First-principles data

Compound; Space group; System; Theory; Remark; Result; measured
Ba2HfZrN4; I-4; -; r2SCAN meta-GGA; -; static relative permittivity 16; -
CsRb2InI6; No. 146; -; GW (G0W0 from HSE06); -; computed bandgap energy 4.2 eV; -
Ti2W; No. 139; -; DFT-LDA; -; "density of states N(E) averaged over approximately E_F ± 0.2 eV 1.645 states/eV per atom; Fermi-surface average of v_F 2.781 10⁵ m/s"; -
Al2Ga4PAs5; No. 25; -; AM05; -; electron effective mass 0.07 m_e; -
SrGeSeO6; No. 149; -; DFT-LDA; doubtful; harmonic average of the effective mass of holes over crystal directions 4.837 m_e; -
NaYRuH6; F-43m; -; r2SCAN meta-GGA; without LO-TO splitting; highest-frequency Γ mode without LO–TO splitting 1893 cm⁻¹; -
V5Ni; No. 10; (001) biaxial strain, ε = +0.5%; HSE06 hybrid DFT; -; "density of states N(E) averaged over approximately E_F ± 0.2 eV 0.817 states/eV per atom; E_strain 0.518 meV per atom; ⟨σ_∥⟩ (tension positive) 1.169 GPa"; -
2H-BaNiO3; -; (10-10) biaxial strain, ε = -0.75%; vdW-DF-C09; -; cell volume per atom 13 Å³/atom; unstrained BaNiO3 (P63/mmc): volume 13.20 Å³/atom (diffraction)
Hf4Au4InGa3; No. 215; at 1 GPa; DFT (PBEsol); without LO-TO splitting; highest-frequency Γ mode without LO–TO splitting 197 cm⁻¹; -
ordered Hf0.5Ti0.5Ru; No. 225; (001) biaxial strain, ε = -1.2%; SevenNet-0 (machine-learned potential); -; "E_strain 2.701 meV per atom; ⟨σ_∥⟩ (tension positive) -2.251 GPa"; -
Au2B2STe2Se; No. 5; -; revTPSS; -; electron effective mass 0.23 m_e; -
InGa3PSb3; No. 25; -; DFT (PBEsol); -; E_form -0.1 eV atom⁻¹; -
BaPdF6; No. 225; -; DFT (PBEsol); -; Voigt-Reuss-Hill Poisson ratio ν_VRH 0.350; -
Cs2TiSe3; No. 63; same cell size and shape as Cs2ZrSe3; MACE-MPA-0+D3(BJ) (machine-learned potential); without LO-TO splitting; highest-frequency Γ mode without LO–TO splitting 339 cm⁻¹; -
CdMgSSe; Pmn21; -; PET-OMat-S (machine-learned potential); -; cell volume per atom 26 Å³/atom; -
Ti2Rh2AsP; No. 115; -; SevenNet-0 (machine-learned potential); -; bulk elastic modulus 149 GPa; -